First-principles data

Formula	Symmetry	observed	Functional	Remark	E_form [eV per atom]
monoclinic CsInS3	P2_1/c, No. 14	-	WC	doubtful: it includes the strain energy of another functional's geometry	-0.75
tetragonal LaCuAl3	I4mm, No. 107	-	AM05	-	-0.43
orthorhombic NiSi	Pmmn, No. 59	NiSi (Pnma): formation enthalpy -86.3 kJ/mol	optB86b-vdW	-	-0.45
CrFeB8	C2/m	-	DFT-PBEsol	-	-0.28